HSE06 hybrid DFT predicts that monoclinic Sn2Mg2P3As (C2, no. 5) (remark: without LO-TO splitting) has a top zone-centre optical mode of 360 cm-1. GGA-PBEsol predicts that 27R-silicon carbide (R3m, no. 160) (-0.8% biaxial strain in the (0001) plane) (remark: without LO-TO splitting) has a top zone-centre optical mode of 949 cm-1. Experimentally, unstrained SiC (3C (zinc blende), F-43m) has a highest zone-centre phonon of 797.5 cm⁻¹ (292 K, FTIR reflectance). r2SCAN meta-GGA predicts that orthorhombic Hg4Se3S (Amm2, no. 38) (at 3 GPa) (remark: without LO-TO splitting) has a top zone-centre optical mode of 268 cm-1. HSE06 hybrid DFT gives monoclinic Zn6S5Te (Cm, no. 8) (+2% uniaxial strain along [010], other dimensions held) (remark: without LO-TO splitting) a top zone-centre optical mode of 328 cm-1. MACE-MPA-0 (machine-learned potential) predicts that rhombohedral Sn2InCuO6 (R3, no. 146) (remark: without LO-TO splitting) has a top zone-centre optical mode of 565 cm-1. PET-OMat-S (machine-learned potential) predicts that InCu2Bi (Pmmn) (remark: without LO-TO splitting) has a top zone-centre optical mode of 217 cm-1. GGA-PBEsol gives tetragonal IrRu4MoNb2 (P4/mmm, no. 123) (remark: without LO-TO splitting) a top zone-centre optical mode of 252 cm-1. HSE12s+SOC predicts that cubic RbCs2PF6 (Fm-3m, no. 225) (on the lattice of Cs2RbAsF6) (remark: without LO-TO splitting) has a top zone-centre optical mode of 475 cm-1. r2SCAN meta-GGA predicts that β-molybdenum disilicide (P6_222, no. 180) (remark: without LO-TO splitting) has a top zone-centre optical mode of 419 cm-1. As measured, MoSi2 (I4/mmm) has a highest zone-centre phonon of 440 cm⁻¹ (Raman scattering). GGA-PBEsol gives orthorhombic GaFe5 (Cmmm, no. 65) (-0.8% biaxial strain in the (001) plane) (remark: without LO-TO splitting) a top zone-centre optical mode of 318 cm-1. GGA-PBEsol predicts that hexagonal InScO2 (P6_3/mmc, no. 194) (remark: without LO-TO splitting) has a top zone-centre optical mode of 560 cm-1. rev-vdW-DF2 predicts that 2H-tantalum(IV) sulfide (+3% biaxial strain in the (0001) plane) (remark: without LO-TO splitting) has a top zone-centre optical mode of 392 cm-1. Measurements on unstrained TaS2 (2H, P63/mmc) find a highest zone-centre phonon of 400 cm⁻¹ (Raman spectroscopy). r2SCAN meta-GGA predicts that tetragonal GaInB2N4 (I-42m, no. 121) (-0.8% biaxial strain in the (110) plane) (remark: without LO-TO splitting) has a top zone-centre optical mode of 917 cm-1. PET-OMAD-S (machine-learned potential) gives Sc8Zr2ZnHg (I4/mmm) (remark: without LO-TO splitting) a top zone-centre optical mode of 208 cm-1. PET-OMat-S (machine-learned potential) gives cubic RuTaAs (F-43m, no. 216) (remark: without LO-TO splitting) a top zone-centre optical mode of 222 cm-1. r2SCAN meta-GGA gives rhombohedral Hg2Cd3Se5 (R3m, no. 160) (remark: without LO-TO splitting) a top zone-centre optical mode of 192 cm-1.